GGA-PBE run on Mn3Ga in Pm-3n (remark: not the ground state) finished: ρ = 8.438 g/cm3, average nearest-neighbor distance ⟨d_NN⟩ = 2.326 angstrom, a = 4.519 angstrom, average distance from the Mn site to its 14 nearest neighbors = 2.626 angstrom; vs observed: Mn3Ga (tetragonal, I4/mmm): density = 7184 kg/m³ (300 K, from X-ray cell)
GGA-PBEsol run on cubic CaO3Ta in #221, uniaxial strain ∥ [110]: +0.75% finished: ρ = 7.043 g/cm3, average nearest-neighbor distance ⟨d_NN⟩ = 2.155 angstrom, shortest Ca–neighbor distance in the first coordination shell = 2.802 angstrom, maximum first-shell bond length around calcium = 2.840 angstrom, mean lateral strain ε_lat = -0.322 %
GGA-PBEsol run on monoclinic Ag7InO4 in #10 finished: ρ = 7.323 g/cm3, average nearest-neighbor distance ⟨d_NN⟩ = 2.088 angstrom, a = 4.793 angstrom, b-axis lattice constant = 6.083 angstrom, c-axis length = 7.446 angstrom, β (conventional cell) = 102.7 degrees
GGA-PBEsol run on rhombohedral AlMoN2 in #166 finished: ρ = 6.969 g/cm3, average nearest-neighbor distance ⟨d_NN⟩ = 2.041 angstrom, a = 2.834 angstrom, c-axis length = 15.52 angstrom, average distance from the Al site to its 6 nearest neighbors = 1.994 angstrom
GGA-PBEsol run on trigonal phosphorus trioxide (P2O3) in #164 finished: ρ = 2.164 g/cm3, average nearest-neighbor distance ⟨d_NN⟩ = 1.630 angstrom, a = 3.828 angstrom, average distance from the P site to its 7 nearest neighbors = 2.296 angstrom; vs observed: P2O3 (monoclinic, P21/m): density = 2.135 g/cm³
GGA-PBE run on WCrO6 in Fm-3m (remark: doubtful) finished: ρ = 5.325 g/cm3, average nearest-neighbor distance ⟨d_NN⟩ = 1.827 angstrom, a = 7.453 angstrom, average distance from the Cr site to its 6 nearest neighbors = 1.815 angstrom
GGA-PBE run on hexagonal titanium carbide (TiC) in #186 finished: ρ = 4.447 g/cm3, average nearest-neighbor distance ⟨d_NN⟩ = 2.038 angstrom, a = 3.157 angstrom, c-axis length = 15.54 angstrom, average distance from the Ti site to its 4 nearest neighbors = 2.109 angstrom; vs observed: TiC (fcc, Fm-3m): density = 4.93 g/cm³
GGA-PBE run on orthorhombic O4PTa in #65 finished: ρ = 6.690 g/cm3, average nearest-neighbor distance ⟨d_NN⟩ = 2.009 angstrom, a = 6.608 angstrom, b-axis lattice constant = 6.786 angstrom, c-axis length = 3.055 angstrom, average distance from the P site to its 6 nearest neighbors = 2.027 angstrom
GGA-PBEsol run on rock-salt sodium fluoride in #225 finished: ρ = 2.812 g/cm3, average nearest-neighbor distance ⟨d_NN⟩ = 2.314 angstrom, a = 4.629 angstrom, average distance from the F site to its 6 nearest neighbors = 2.314 angstrom; vs observed: density = 2.79 g/cm³ (293 K), a = 4.628 Å (villiaumite, annealed)
GGA-PBE run on cubic LiO8Ti4Tl in #216 finished: ρ = 5.092 g/cm3, average nearest-neighbor distance ⟨d_NN⟩ = 2.067 angstrom, a = 8.846 angstrom, average distance from the Tl site to its 4 nearest neighbors = 2.303 angstrom
GGA-PBE run on Ca4Al6O13 in I-43m, -1% biaxial strain in the (001) plane finished: ρ = 2.543 g/cm3, average nearest-neighbor distance ⟨d_NN⟩ = 1.879 angstrom, shortest Al–neighbor distance in the first coordination shell = 1.767 angstrom, maximum first-shell bond length around aluminum = 1.769 angstrom, lattice strain perpendicular to the (001) planes = 1.108 %; vs observed: unstrained Ca4Al6O13 (sodalite type, I-43m): density = 2.5 g/cm³ (single crystal, directly measured density)
PBE+D3(BJ) run on orthorhombic B4In2N3P3 in #38 finished: ρ = 3.731 g/cm3, average nearest-neighbor distance ⟨d_NN⟩ = 1.698 angstrom, a = 6.671 angstrom, b-axis lattice constant = 3.182 angstrom, c-axis length = 17.10 angstrom, average first-shell bond length around the In site = 2.061 angstrom
DFT-LDA run on cubic BaO6SnSrZr in #216, +1% isotropic strain within the (001) plane finished: ρ = 6.412 g/cm3, average nearest-neighbor distance ⟨d_NN⟩ = 2.208 angstrom, shortest Sn–neighbor distance in the first coordination shell = 2.018 angstrom, maximum first-shell bond length around tin = 2.052 angstrom, lattice strain perpendicular to the (001) planes = -0.556 %
r²SCAN run on wurtzite germanium carbide in #186, B4-type starting model finished: ρ = 5.904 g/cm3, average nearest-neighbor distance ⟨d_NN⟩ = 1.974 angstrom, a = 3.220 angstrom, c-axis length = 5.301 angstrom, closest interatomic contact involving germanium = 1.974 angstrom
GGA-PBE run on tetragonal tantalum dioxide (TaO2) in #88 finished: ρ = 9.898 g/cm3, average nearest-neighbor distance ⟨d_NN⟩ = 1.985 angstrom, a = 9.745 angstrom, c-axis length = 6.019 angstrom, average distance from the Ta site to its 6 nearest neighbors = 2.072 angstrom; vs observed: TaO2 (tetragonal, P42/mnm): density = 10 g/cm³ (298 K)
GGA-PBE run on spinel cadmium indate in #227, uniaxial strain ∥ [110]: +1% finished: ρ = 6.616 g/cm3, average nearest-neighbor distance ⟨d_NN⟩ = 2.216 angstrom, shortest Cd–neighbor distance in the first coordination shell = 2.235 angstrom, maximum first-shell bond length around cadmium = 2.240 angstrom, mean lateral strain ε_lat = -0.336 %; vs observed: unstrained CdIn2O4 (spinel, Fd-3m): density = 6.92 g/cm³ (powder)
GGA-PBEsol run on tetragonal HfN2Zr in #123 finished: ρ = 10.67 g/cm3, average nearest-neighbor distance ⟨d_NN⟩ = 2.262 angstrom, a = 3.198 angstrom, c-axis length = 4.528 angstrom, average distance from the Hf site to its 6 nearest neighbors = 2.262 angstrom
GGA-PBEsol run on Al2InN3 in I4/mmm finished: ρ = 5.860 g/cm3, average nearest-neighbor distance ⟨d_NN⟩ = 2.021 angstrom, a = 3.050 angstrom, c-axis length = 12.84 angstrom, average distance from the Al site to its 6 nearest neighbors = 2.133 angstrom
rev-vdW-DF2 run on hexagonal Mo3Te8Ti in #187 finished: ρ = 7.305 g/cm3, average nearest-neighbor distance ⟨d_NN⟩ = 2.743 angstrom, a = 3.572 angstrom, c-axis length = 27.91 angstrom, average distance from the Ti site to its 6 nearest neighbors = 2.759 angstrom
rev-vdW-DF2 run on trigonal SSe7Sn2Ti2 in #156 finished: ρ = 5.347 g/cm3, average nearest-neighbor distance ⟨d_NN⟩ = 2.627 angstrom, a = 3.691 angstrom, c-axis length = 24.16 angstrom, average distance from the Ti site to its 6 nearest neighbors = 2.569 angstrom
GGA-PBE run on hexagonal BiClInLi in #187 finished: ρ = 4.450 g/cm3, average nearest-neighbor distance ⟨d_NN⟩ = 2.970 angstrom, a = 5.144 angstrom, c-axis length = 5.962 angstrom, average distance from the Bi site to its 2 nearest neighbors = 2.970 angstrom
GGA-PBEsol run on tetragonal silver tetrachloroaluminate (AgAlCl4) in #112 finished: ρ = 2.655 g/cm3, average nearest-neighbor distance ⟨d_NN⟩ = 2.219 angstrom, a = 5.798 angstrom, c-axis length = 10.29 angstrom, average distance from the Ag site to its 4 nearest neighbors = 2.541 angstrom
GGA-PBE run on alpha-tin finished: ρ = 5.347 g/cm3, average nearest-neighbor distance ⟨d_NN⟩ = 2.882 angstrom, a = 6.656 angstrom, closest interatomic contact involving tin = 2.882 angstrom; vs observed: density = 5.75 g/cm³ (grey tin, 293 K), a = 6.49 Å (293 K, semiconducting tin)
GGA-PBE run on B2 ScAg in Pm-3m finished: ρ = 6.245 g/cm3, average nearest-neighbor distance ⟨d_NN⟩ = 2.977 angstrom, a = 3.438 angstrom, average distance from the Sc site to its 8 nearest neighbors = 2.977 angstrom; vs observed: a = 3.412 Å (experimental lattice constant quoted from earlier work)
GGA-PBE run on AlB2-type hafnium diboride finished: ρ = 11.14 g/cm3, average nearest-neighbor distance ⟨d_NN⟩ = 2.049 angstrom, a = 3.143 angstrom, c-axis length = 3.487 angstrom, average distance from the Hf site to its 12 nearest neighbors = 2.516 angstrom; vs observed: density = 11.19 g/cm³ (hexagonal, theoretical density), a = 3.14, c = 3.48 Å (powder)
DFT-LDA run on BeMg3Hg3Se7 in R3m finished: ρ = 5.791 g/cm3, average nearest-neighbor distance ⟨d_NN⟩ = 2.498 angstrom, a = 4.141 angstrom, c-axis length = 71.63 angstrom, average first-shell bond length around the Se site = 2.548 angstrom
GGA-PBE run on cubic perovskite calcium titanate finished: ρ = 3.853 g/cm3, average nearest-neighbor distance ⟨d_NN⟩ = 2.103 angstrom, a = 3.884 angstrom, average distance from the Ca site to its 12 nearest neighbors = 2.746 angstrom; vs observed: a = 3.81 Å (perovskite (E2_1), indexed as cubic perovskite type); CaTiO3 (Pnma): density = 4.1 g/cm³ (293 K)
GGA-PBEsol run on B2 nickel monoaluminide in #221, +1.5% isotropic strain within the (001) plane finished: ρ = 6.003 g/cm3, average nearest-neighbor distance ⟨d_NN⟩ = 2.488 angstrom, shortest Al–neighbor distance in the first coordination shell = 2.488 angstrom, maximum first-shell bond length around aluminum = 2.488 angstrom, lattice strain perpendicular to the (001) planes = -1.948 %; vs observed: unstrained NiAl (Pm-3m): density = 5.9 g/cm³ (298 K)
GGA-PBEsol run on Sr2AlNbO6 in P4/mmm finished: ρ = 5.453 g/cm3, average nearest-neighbor distance ⟨d_NN⟩ = 2.075 angstrom, a = 3.917 angstrom, c-axis length = 7.765 angstrom, average distance from the Al site to its 6 nearest neighbors = 1.949 angstrom
GGA-PBE run on TiNiCuCd in P4mm finished: ρ = 7.791 g/cm3, average nearest-neighbor distance ⟨d_NN⟩ = 2.606 angstrom, a = 3.118 angstrom, c-axis length = 6.192 angstrom, average distance from the Cd site to its 14 nearest neighbors = 2.951 angstrom
r²SCAN run on cubic AgCu2Sb in #216 finished: ρ = 8.920 g/cm3, average nearest-neighbor distance ⟨d_NN⟩ = 2.784 angstrom, a = 6.428 angstrom, average distance from the Sb site to its 8 nearest neighbors = 2.784 angstrom
GGA-PBE run on trigonal Au2InNiSn in #156 finished: ρ = 11.05 g/cm3, average nearest-neighbor distance ⟨d_NN⟩ = 2.748 angstrom, a = 4.496 angstrom, c-axis length = 5.892 angstrom, average distance from the Ni site to its 6 nearest neighbors = 2.787 angstrom